CoNiO2 in P2/m | LDA (remark: doubtful) | DOS near E$_F$ (about ±0.4 eV) 1.067 states/eV per atom
TiHf$_3$CN$_3$ in P4mm, +1% biaxial strain in the (110) plane | MS2 | calculated band-gap energy 0.0 eV
Mn$_4$CaO$_7$ in C2/c | PBE+U | largest single-site spin moment (m$_{max}$) 3.990 μ_B
WVS4 in P-6m2, -1% uniaxial strain along [1-100] | PBE | magnetic moment 0.1 μB/atom
D022 VAl3 in I4/mmm, +2.4% biaxial strain in the (001) plane | r²SCAN | unit-cell parameter a 3.832 Å | length of lattice vector c 8.161 Å | calculated density 3.655 g/cm^3 | average nearest-neighbor distance 2.709 Å | shortest Al nearest-neighbour distance 2.709 Å | longest center-to-vertex distance in the Al coordination polyhedron 2.799 Å; vs measured: unstrained VAl3 (I4/mmm): a = 3.777, c = 8.324 Å (powder X-ray diffraction)
Co$_2$Zr in Fd-3m, +0.5% biaxial strain in the (001) plane | EAM (force field) | V/N 14 Å3/atom; vs measured: unstrained Co2Zr (Fd-3m): volume = 13.89 Å³/atom (diffraction)
normal spinel In$_2$MgS$_4$ | PBEsol | calculated lowest direct band-gap energy E$_{dir}$ 1.740 eV
Si4C3Ge in P63mc, -4.5% uniaxial strain along [0001] | SCAN | energy difference ΔE with respect to the unstrained lattice 35.90 meV per atom | axial stress under uniaxial loading (tensile positive) -19.73 GPa
ErNi2B2C in I4/mmm | PET-OMat-S (machine-learned potential) | ΔH$_f$ -0.5 eV/atom
TaMoS$_3$Se in P3m1, on the lattice of MoReS3Se | PBE+D3(BJ) | average nearest-neighbor distance 2.442 Å | average Ta-site bond length (6 nearest neighbors) 2.445 Å
IrOsS$_4$ in P2/m, at 1 GPa | LDA | DOS near E$_F$ (about ±0.2 eV) 0.891 states/eV per atom
HfSi$_2$CGe$_2$ in Cm | r²SCAN (remark: doubtful) | DOS near E$_F$ (about ±0.2 eV) 0.333 states/eV per atom
AlN in P6$_3$/mmc | MEAM (force field) | V/N 9 Å3/atom; vs measured: AlN (P63mc): volume = 10.43 Å³/atom (diffraction)
hexagonal Pt$_2$Si, -3% uniaxial strain along [1-100] | PBEsol | unit-cell parameter a 6.379 Å | length of lattice vector c 3.585 Å | calculated density 16.10 g/cm^3 | average nearest-neighbor distance 2.406 Å | shortest Si nearest-neighbour distance 2.354 Å | longest center-to-vertex distance in the Si coordination polyhedron 2.560 Å; vs measured: unstrained Pt2Si (hP9, P-62m): a = 6.43 Å; unstrained Pt2Si (β, Fe2P type, P-62m): density = 16.271 g/cm³ (X-ray density)
In$_3$AuNi$_2$ in Cccm, at 7.5 GPa | PBEsol | calculated band-gap energy 0.0 eV
PtPdEuAs$_2$ in P4/nmm, -1.5% biaxial strain in the (001) plane | PBE | magnetic moment 1.4 μB/atom
SnLaLiP$_2$ in Pmmm | PBE | ΔH$_f$ -0.8 eV/atom
Ni$_6$SbSe$_2$ in I4mm | LDA | ΔH$_f$ -0.2 eV/atom
cubic CdRbF$_3$, +2.25% shear strain between [001] and [110] | TPSS | calculated lowest direct band-gap energy E$_{dir}$ 5.108 eV
NbTi$_3$O$_8$ in P-4m2 | SCAN | magnetic moment 0.1 μB/atom
RuMo$_7$N$_8$ in P-3m1, -1.5% biaxial strain in the (0001) plane, other dimensions held | PBEsol | calculated band-gap energy 0.0 eV
MoCr$_2$N$_3$ in P-62c | SevenNet-l3i5 (machine-learned potential) | V/N 9 Å3/atom
B-Ta$_2$O$_5$, at 4 GPa | r2SCAN+rVV10 (remark: doubtful) | directionally averaged hole effective mass (harmonic mean) 4.732 m_0
CdSn3O4 in P4mm | rev-vdW-DF2 | ΔH$_f$ -1.3 eV/atom